[PBEsol] NbSeTe, sheet: calculated band gap = 0.00 eV
[PET-OMAD-S (machine-learned potential)] Na6ZnGe2 [C2/m]: lowest optical phonon at the zone centre (negative if imaginary) = 49.87 cm⁻¹
[PBE] In5GaN6 [Cm]: calculated band gap = 0.00 eV
[PBE] MoSeTe [P-6m2]: electron effective mass = 0.71 electron masses
[LDA] 4H-SiC [P63mc]: calculated band gap = 2.18 eV; vs experiment: band gap = 3.2 eV (4H, indirect)
[LDA] Co2Ni [I4/mcm]: density of states within about 0.2 eV of the Fermi level = 1.241 states/eV per atom, spin polarisation near the Fermi level = -74.28 %, largest spin moment on one atom = 1.670 μB
[PBE] Ag3Li3Sn2 [Pmm2]: density = 6.576 g/cm³, mean distance to the nearest neighbour = 2.886 Å, lattice constant a = 4.772 Å, lattice constant b = 6.120 Å, lattice constant c = 5.030 Å, mean distance from the Li site to its 10 nearest neighbours = 2.935 Å
[LDA] AlB2-type VB2 [P6/mmm]: volume = 7.5 Å³ per atom; vs experiment: volume = 7.93 Å³/atom (295 K, diffraction)
[PBE+D3(BJ)] ordered W0.5Mo0.5CO [Cm], uniaxial strain ε = -1% along [010]: density of states within about 0.2 eV of the Fermi level = 0.285 states/eV per atom, energy relative to the unstrained cell = 1.660 meV/atom, uniaxial stress, positive in tension = -4.523 GPa
[PBE] Li7Pb2 [Cmmm], uniaxially strained by +1.5% along [100], zero transverse strain: density of states within about 0.4 eV of the Fermi level = 0.215 states/eV per atom
[PBE] ordered Hf0.5Zr0.5C [P4/mmm] (remark: doubtful: it includes the strain energy of another functional's geometry): energy relative to the R-3m order = 0.962 meV/atom
[PBEsol] Al4Co2NiPt [P4/mmm]: volume = 12.1 Å³ per atom
[vdW-DF-cx] Al2As2GaSb [P3m1]: volume = 25.7 Å³ per atom
[PET-OMAD-S (machine-learned potential)] orthorhombic BaO3Ti, (001)-plane biaxial strain: -0.5%: energy relative to the unstrained cell = 0.671 meV/atom, mean in-plane stress, positive in tension = -1.704 GPa
[MS2] IrTe2 [Pa-3]: density of states within about 0.4 eV of the Fermi level = 0.667 states/eV per atom
[rVV10] CuGeSe2 [P4mm]: density = 5.252 g/cm³, mean distance to the nearest neighbour = 2.532 Å, lattice constant a = 4.821 Å, lattice constant c = 4.001 Å, mean distance from the Cu site to its 4 nearest neighbours = 2.448 Å
[PBE] HfNbO6Sr2 [I4/m], (100)-plane biaxial strain: -1.5%: density of states within about 0.2 eV of the Fermi level = 0.241 states/eV per atom
[HSE06@PBE] ordered ZnGa0.5Al1.5O4 [Cm], uniaxial strain ε = -1% along [001]: calculated band gap = 4.05 eV
[rev-vdW-DF2] Bi3GeScTe7 [P3m1]: formation energy = -0.40 eV per atom
[PET-OMat-S (machine-learned potential)] KCuCl2 [P4/mmm]: volume = 24.4 Å³ per atom
[PBE] AuIn [Fm-3m]: density = 10.90 g/cm³, mean distance to the nearest neighbour = 2.874 Å, lattice constant a = 5.748 Å, shortest distance from Au to another atom = 2.874 Å
[SCAN] zinc-blende GaBi [F-43m]: volume = 31.5 Å³ per atom
[PET-OMat-S (machine-learned potential)] Fe9Ga2Ge [I4/mmm]: volume = 11.8 Å³ per atom
[r²SCAN+rVV10] PbSb2Te4 [R-3m], (0001)-plane biaxial strain: +1.5%: calculated band gap = 0.38 eV